cubic Al4CdMgO8 (F-43m, cubic)
functional: PBEsol
average volume per atom: 10.0 Å3/atom

trigonal Ba2SH2 (P-3m1, trigonal)
functional: r2SCAN+D3(BJ)
remark: without LO-TO splitting
highest phonon wavenumber at q = 0 (without LO–TO splitting): 769 cm^-1

ZnTe
functional: r2SCAN+D3(BJ)-ATM
remark: without LO-TO splitting
highest phonon wavenumber at q = 0 (without LO–TO splitting): 180 cm^-1
experiment: highest zone-centre phonon 177 cm⁻¹ (zinc blende, single crystal, 300 K, off-resonance Raman)

monoclinic Al2Au2STeSe2 (C2, monoclinic)
functional: HSE06
computed lowest direct bandgap: 2.094 eV
harmonic average of the effective mass of holes over crystal directions: 0.658 m_e

tetragonal Bi2In4SbSe (I-42m, tetragonal)
functional: PBEsol
polycrystalline shear wave velocity: 1.254 km s⁻¹
θ_D from the mean sound velocity: 127.6 K

α-BeO, +2% biaxial strain parallel to (10-10)
functional: PBEsol
strain energy E_s: 7.804 meV atom⁻¹
average in-plane normal stress (+ tensile, − compressive): 9.221 GPa

trigonal Al6PAs2Sb3 (P3m1, trigonal), -0.75% biaxial strain parallel to (0001)
functional: PBEsol
lowest zone-center optical phonon frequency (negative if imaginary): 33.63 cm^-1
average κ_L at room temperature: 17.64 W/(m·K)
lattice thermal conductivity κ_⊥ (normal to c) at room temperature: 21.03 W/(m·K)
κ_l,avg (300 K, no isotope scattering): 17.79 W/(m·K)

orthorhombic GaAl3N2Bi2 (Cmm2, orthorhombic), at the lattice parameters of GaAl3N2Sb2
functional: PBEsol
remark: without LO-TO splitting
highest phonon wavenumber at q = 0 (without LO–TO splitting): 778 cm^-1

tetragonal Cu3TiS4 (I-42m, tetragonal)
functional: PBEsol
bulk elastic modulus: 92 GPa

monoclinic ZnAuLu2 (Pm, monoclinic)
functional: r2SCAN+SOC
remark: doubtful: it includes the strain energy of another functional's geometry
E_form: -0.67 eV atom⁻¹

tetragonal Ga2ZnSe4 (P-42m, tetragonal)
functional: HSE06
lattice constant a: 5.474 angstrom
c-axis lattice parameter: 5.668 angstrom
density: 5.091 g/cm^3
avg. NN distance r_NN: 2.438 angstrom
experiment: Ga2ZnSe4 (phase not stated): density 5.21 g/cm³ (defect chalcopyrite structure uncertain)

rhombohedral CaSrNBr (R-3m, rhombohedral)
functional: HSE06
average volume per atom: 22.4 Å3/atom